First-principles data

1. YAG (Y3Al5O12) (Ia-3d): DD-r2SCANH with spin-orbit coupling DD-r²SCANH direct–fundamental gap difference Eg,dir − Eg 0.00 eV
2. B2 NiZn: r2SCAN+DMFT at 600 K with a fixed double counting, paramagnetic PM-state E_gap (DMFT) 0.0 eV, effective mass enhancement from dynamical mean-field theory 1.26, Sommerfeld coefficient γ per formula unit from DMFT 3.1 mJ/(mol K²), highest DMFT-calculated instantaneous local moment along the quantization axis 0.87 Bohr magnetons, largest long-lived local moment of the paramagnet along a single axis from dynamical mean-field theory 0.06 Bohr magnetons
3. GeMn2V (I4/mmm): DFT (r2SCAN) net magnetic moment μ 1.18 Bohr magnetons per atom
4. S2SeZn3 (Cc): r2SCAN+rVV10 net magnetic moment μ 0.00 Bohr magnetons per atom
5. MgMoN2 (P63/mmc): derived from DFT (r2SCAN) Eg (r2SCAN starting point of G0W0) 0.82 eV
6. Cr2Rh3 (I4/mmm): DFT (r2SCAN) heat of formation -0.13 eV atom⁻¹
7. N5Sc4Ta (Immm): DFT (r2SCAN) V/N 11.1 Å^3/atom
8. C2F6Te2 (P21/c): r2SCAN+D4 V/N 18.7 Å^3/atom; vs experiment: volume = 19.47 Å³/atom (diffraction)
9. L12 CoNi3 (Pm-3m): r2SCAN, harmonic minimum optical phonon frequency at q = 0 (r2SCAN, imaginary given as negative) 208 cm⁻¹, highest q = 0 phonon frequency from the analytic part of the r2SCAN dynamical matrix 287 cm⁻¹, lowest wavenumber of the cell-doubling phonons calculated with r2SCAN (negative if imaginary) 150 cm⁻¹, r²SCAN minimum phonon frequency (negative if imaginary, otherwise set to 0) 0 cm⁻¹, highest r2SCAN phonon frequency 297 cm⁻¹, r2SCAN phonon frequency averaged over all modes 204 cm⁻¹
10. Al2Ru3Si (Cmmm), (131) surface: DFT (r2SCAN) electron work function 4.74 eV
11. Al2BeN4Si (Pc): DFT (r2SCAN) V/N 9.3 Å^3/atom
12. DyV2Ga4 (I4/mmm), (001) surface: DFT (r2SCAN) surface energy per unit area 1.57 J/m²